{"formula": "rhombohedral lanthanum aluminate", "sg": "R-3c, #167", "case": "biaxial ε_∥ = +1%, (11-20) plane", "xc": "LDA", "calculated band-gap energy [eV]": 3.49, "experimental value": "unstrained LaAlO3 (R-3c): band gap 5.6 eV (single crystal, optical measurement)"}
{"formula": "ordered GaTe0.25Se0.25S0.5", "sg": "Fmm2, #42", "case": "[001] axis strained by -1.5%, remaining dimensions unchanged", "xc": "r2SCAN", "calculated band-gap energy [eV]": 0.20}
{"formula": "HfSSe", "sg": "P3m1, #156", "xc": "HSE06", "calculated band-gap energy [eV]": 1.24}
{"formula": "ordered Mg0.375Zn0.625Te", "sg": "Pm, #6", "xc": "PBE", "calculated band-gap energy [eV]": 1.48}